Calculated properties

monoclinic HfTiS3Se (space group Pm, monoclinic) was studied in LDA, where its DOS within ~0.2 eV of EF equals 0.085 states/eV per atom.
MgCd6S7 (space group R3m) was studied in PBEsol, where its hole effective mass (harmonic mean over directions) equals 0.391 m_0.
Within PET-OMat-S (machine-learned potential), monoclinic MgHgZn2S3Se (space group Cm, monoclinic) is found to have a minimum optical phonon frequency ω_min at the Γ point (imaginary modes negative) of 33.88 cm^-1.
Within MS2, monoclinic Zn2SSe (space group Cm, monoclinic) (-0.5% axial strain in the [100] direction) is found to have an electron effective mass m* of 0.16 m_0.
orthorhombic AsNiO3 (space group Pnma, orthorhombic) was studied in PBEsol (remark: not the ground state), where its magnetic moment per atom equals 0.20 μB per atom.
tetragonal CrPd6In (space group P4/mmm, tetragonal) (+1.5% axial strain in the [100] direction) was studied in CHGNet 0.3.0 (machine-learned potential), where its volume equals 15.8 Å³ per atom.
Within r²SCAN, Pb5Se4Te (space group R3m) is found to have a hole effective mass (harmonic mean over directions) of 0.590 m_0.
Within MACE-MPA-0 (machine-learned potential), tetragonal Sc5Ag4Sn (space group P4/mmm, tetragonal) is found to have a minimum optical phonon frequency ω_min at the Γ point (imaginary modes negative) of 43.22 cm^-1.
tetragonal Y4AlBi5 (space group I4/m, tetragonal) was studied in PET-OMAD-S (machine-learned potential), where its K0 equals 55 GPa.
tetragonal Cd3BN3 (space group P4/mmm, tetragonal) was studied in LDA, where its formation energy equals 0.05 eV atom⁻¹.
orthorhombic Ag2GeS2Te (space group Imm2, orthorhombic) (under +4.5% shear between [001] and [100]) was studied in r²SCAN, where its theoretical band gap Eg equals 0.41 eV.
triclinic Zn3CdGa2N2O4 (space group P1, triclinic) (+1.5% axial strain in the [100] direction) was studied in HSE06, where its theoretical direct gap Eg,dir equals 2.135 eV.
rhombohedral Al6MoO12 (space group R-3, rhombohedral) was studied in PBEsol0, where its volume equals 8.8 Å³ per atom.
monoclinic Si5Se5S (space group Cm, monoclinic) was studied in PET-OMAD-S (machine-learned potential) (remark: without LO-TO splitting), where its highest phonon wavenumber at q = 0 (without LO–TO splitting) equals 348 cm^-1.
rhombohedral La2AsSb (space group R-3m, rhombohedral) was studied in OFR2, where its DOS within ~0.4 eV of EF equals 0.188 states/eV per atom.
Within r²SCAN, orthorhombic Pb5Sn2S7 (space group Immm, orthorhombic) is found to have a ρ_calc of 6.811 g/cm^3, a mean nearest-neighbour distance of 2.941 Å, a unit-cell parameter a of 4.192 Å, a unit cell dimension b of 5.934 Å, a unit cell dimension c of 29.36 Å and an average S-site bond length (6 nearest neighbors) of 2.966 Å.
In experiments on unstrained LaVO4 (monoclinic monazite, P21/c), the band gap is 3.5 eV (powder). Within PBEsol, t-LaVO4 (-1% axial strain in the [100] direction) is found to have a theoretical band gap Eg of 2.99 eV.
Within PET-OMat-S (machine-learned potential), tetragonal NaBaAgSnS4 (space group I-4, tetragonal) is found to have a minimum optical phonon frequency ω_min at the Γ point (imaginary modes negative) of 21.70 cm^-1.
Zr6FeAl2 (space group P-62m) was studied in r²SCAN, where its formation energy equals -0.28 eV atom⁻¹.
Within HISS, Rb2Ge3Te5 (space group C2/m) is found to have a theoretical direct gap Eg,dir of 0.524 eV and a hole effective mass (harmonic mean over directions) of 0.519 m_0.
Within SCAN+rVV10, C3H12BN (space group R3m) (at 3 GPa) is found to have a hole effective mass (harmonic mean over directions) of 2.395 m_0.
Within PBEsol, orthorhombic MgHf2O5 (space group Cmcm, orthorhombic) (with the lattice vectors of MgNb2O5) is found to have a strong-absorption edge at α = 10 × 10⁴ cm⁻¹ of 5.412 eV, a power reflection coefficient at 589 nm of 12.06 %, a refractive index at 589 nm of 2.064, an extinction coefficient at 589 nm of 0.000, a refractive index at 193 nm of 2.476 and an extinction coefficient at 193 nm of 0.891.
Within N12, tetragonal Sr2TiPtO6 (space group I4/m, tetragonal) is found to have a theoretical band gap Eg of 1.01 eV.
cubic PbVO3 (space group Pm-3m, cubic) was studied in AM05+U, where its magnetic moment per atom equals 0.20 μB per atom.